First-principles data

PbZnTiO4 (I4mm, #107) by SCAN -> calculated band-gap energy 0.55 eV
IrNiSi2 (Pmn2_1, #31), +3% biaxial (001) strain at constant perpendicular cell length by GGA-PBE -> calculated band-gap energy 0.00 eV
Hf3GeO8 (R-3, #148) by HSEsol -> calculated band-gap energy 5.15 eV
GaInNSb (P3m1, #156) by rVV10 -> calculated band-gap energy 0.00 eV
SnGe6SeTe6 (Cm, #8) by GGA-PBE -> calculated band-gap energy 0.46 eV
YInGa2O6 (P-3m1, #164) by LDA (VWN) -> calculated band-gap energy 1.87 eV
CuAu-ordered GaAlAs2 (P-4m2) by GW (G₀W₀@PBE) -> calculated band-gap energy 1.35 eV
HfMoCN (R3m, #160) by DFT-LDA -> calculated band-gap energy 0.00 eV
zirconium titanate (Cmmm, #65) by WC -> calculated band-gap energy 2.05 eV [lab value: ZrTiO4 (alloy, Pbcn): band gap 3.65 eV (diffuse reflectance at room temperature)]
tantalum(V) oxide (Cmmm, #65) by GGA-PBE -> calculated band-gap energy 2.16 eV [lab value: Ta2O5 (phase not stated): band gap 3.9 eV]
CuPt-ordered Ga2PAs, -1% isotropic strain within the (0001) plane by PBE0@PBE -> calculated band-gap energy 2.51 eV [lab value: unstrained GaP0.5As0.5 (alloy, F-43m): band gap 2.05 eV]
In3PAs2 (P3m1, #156), uniaxially strained by +2% along [0001], zero transverse strain by GGA-PBEsol -> calculated band-gap energy 0.00 eV [lab value: unstrained In3PAs2 (alloy, F-43m): band gap 0.7 eV (0 K, transmission edge and photoluminescence)]
SrPbZr2O6 (Pmm2), +1.5% uniaxial strain along [010], other dimensions held by DFT-LDA -> calculated band-gap energy 3.21 eV
CaCdF4 (R-3m, #166) by HSE06@PBE -> calculated band-gap energy 6.27 eV
Ge3HfO8 (P2/m) by HSE06@PBE -> calculated band-gap energy 3.42 eV
Ga2Pb (P-3m1, #164) by r²SCAN -> calculated band-gap energy 0.00 eV
WMoS4 (P-6m2, #187), [1-100], [0001] shear strain component = +1.8% by GFN1-xTB (tight binding) (remark: doubtful: it relaxed to a cell whose proportions differ from the given one's by over 8%) -> calculated band-gap energy 0.93 eV [lab value: unstrained WMoS4 (alloy, P63/mmc): band gap 1.4 eV (photoluminescence at ambient conditions)]
cubic CaTiO3 (Pm-3m) by HSE -> calculated band-gap energy 3.31 eV [lab value: CaTiO3 (perovskite, Pnma): band gap 3.56 eV]
SnSiGe2O8 (C2/c, #15) by HSE06@PBE -> calculated band-gap energy 3.78 eV
ScVPt2 (Amm2, #38), lattice fixed to that of ScTaPt2 by GGA-PBEsol -> calculated band-gap energy 0.00 eV
ScAlGa2N4 (Pm, #6) by GGA-PBEsol -> calculated band-gap energy 2.63 eV
TiSi4C5 (R3m, #160), -2% isotropic strain within the (0001) plane by GGA-PBE -> calculated band-gap energy 0.79 eV
ZrGe2SiO8 (Cmm2, #35) by HSE06@PBE -> calculated band-gap energy 4.40 eV
germanium monoselenide, 2D slab by HSE -> calculated band-gap energy 3.03 eV